DFT results

[PET-OMAD-S (machine-learned potential)] orthorhombic Ru₂Lu₂GeSi in Pmn2₁, No. 31: V/N = 17.1 Å³/atom
[GGA-PBEsol] CdHg2Zn3O6 in Cm, -1.5% biaxial strain in the (100) plane: V/N = 13.9 Å³/atom
[SevenNet-l3i5+D3(BJ) (machine-learned potential)] monoclinic Zr₂HfSe₆ in C2/m, No. 12, +0.8% [100] uniaxial strain: V/N = 24.8 Å³/atom
[GGA-PBEsol] tetragonal Au₄LaRbO₈ in I4̄, No. 82, under biaxial strain of -2.4% in the (001) plane: V/N = 13.9 Å³/atom
[optB88-vdW] monoclinic Ti₂NbTa₃C₆ in C2, No. 5: V/N = 10.9 Å³/atom
[CHGNet 0.3.0 (machine-learned potential)] monoclinic Cu₂Ni₂Ru in C2/m, No. 12: V/N = 11.9 Å³/atom
[GGA-PBE] rhombohedral Al₃NO₃ in R3̄m, No. 166: V/N = 9.3 Å³/atom
[PET-OMat-S (machine-learned potential)] rhombohedral PtNa₂O₆ in R3̄, No. 148: V/N = 11.9 Å³/atom
[GGA-PBEsol] InAl3N4 in P3m1, -3.6% uniaxial strain along [0001]: V/N = 11.4 Å³/atom
[PET-OMat-S (machine-learned potential)] orthorhombic magnesium sulfate in Cmcm, No. 63: V/N = 11.5 Å³/atom; vs expt.: volume 10.96 Å³/atom (4 K, diffraction)
[MACE-MPA-0 (machine-learned potential)] tetragonal aluminum arsenate in I4̄, No. 82: V/N = 17.6 Å³/atom; vs expt.: AlAsO4 (P3121): volume 13.66 Å³/atom (diffraction)
[SevenNet-0 (machine-learned potential)] rhombohedral GaIn₃H₁₂ in R3̄m, No. 166: V/N = 15.2 Å³/atom
[EAM (force field)] hexagonal Pb₃CuZr₅ in P6₃/mcm, No. 193, under biaxial strain of +1% in the (0001) plane (remark: doubtful: it relaxed to a cell whose proportions differ from the given one's by over 8%): V/N = 26.5 Å³/atom
[PET-OMat-S (machine-learned potential)] monoclinic ZnHg₂S₃ in C2, No. 5: V/N = 25.5 Å³/atom
[GGA-PBEsol] rhombohedral NiRuSi₄ in R3̄m, No. 166: V/N = 13.9 Å³/atom
[BKS (force field)] stishovite (SiO2) in P42/mnm, -1.5% uniaxial strain along [100]: V/N = 7.6 Å³/atom; vs expt.: unstrained SiO2 (P42/mnm): volume 7.75 Å³/atom (diffraction)
[CHGNet 0.3.0 (machine-learned potential)] cubic TaKS₃ in Pm3̄m, No. 221: V/N = 22.9 Å³/atom
[MEAM (force field)] Co in Fm-3m: V/N = 11.1 Å³/atom; vs expt.: volume 11.13 Å³/atom (291 K, diffraction)
[SevenNet-l3i5 (machine-learned potential)] tetragonal Sn₂Ba₃ in P4₃2₁2, No. 96: V/N = 41.4 Å³/atom
[GGA-PBEsol] tetragonal NbBiPb₂O₆ in P4/mmm, No. 123: V/N = 15.0 Å³/atom
[WC] HfNb5C3N3 in Cm: V/N = 11.1 Å³/atom
[rev-vdW-DF2] orthorhombic SnAu₆Sb in Pmm2, No. 25: V/N = 20.3 Å³/atom
[GGA-PBE] tetragonal AlYN₂ in P4̄m2, No. 115: V/N = 14.2 Å³/atom
[PET-MAD-S 1.6 (machine-learned potential)] monoclinic AlIn₄P₅ in Cm, No. 8, -0.75% [010] uniaxial strain: V/N = 24.5 Å³/atom
[DFT-LDA] tetragonal tungsten trisulfide in P4/nmm, No. 129, under an applied pressure of 1 GPa: V/N = 26.3 Å³/atom
[GGA-PBEsol] hexagonal pentaniobium trisilicide in P6₃/mcm, No. 193: V/N = 15.9 Å³/atom; vs expt.: Nb5Si3 (I4/mcm): volume 15.91 Å³/atom (diffraction)
[MACE-MPA-0+D3(BJ) (machine-learned potential)] NaYO2 in R-3m: V/N = 13.8 Å³/atom; vs expt.: NaYO2 (C2/c): volume 13.62 Å³/atom (diffraction)
[rev-vdW-DF2] monoclinic Mo₂W₂Se₃Te₅ in Pm, No. 6, +1.5% [010] uniaxial strain: V/N = 24.9 Å³/atom
[PW91] monoclinic GeSi₂ in C2/m, No. 12, under biaxial strain of -3% in the (001) plane: V/N = 20.9 Å³/atom
[CHGNet 0.3.0 (machine-learned potential)] monoclinic NbTaN₂ in C2/m, No. 12: V/N = 11.0 Å³/atom
[GGA-PBE] hexagonal TaSiC₂ in P6₃mc, No. 186: V/N = 12.5 Å³/atom
[GGA-PBEsol] monoclinic ZnMg₃S₄ in C2/m, No. 12: V/N = 17.0 Å³/atom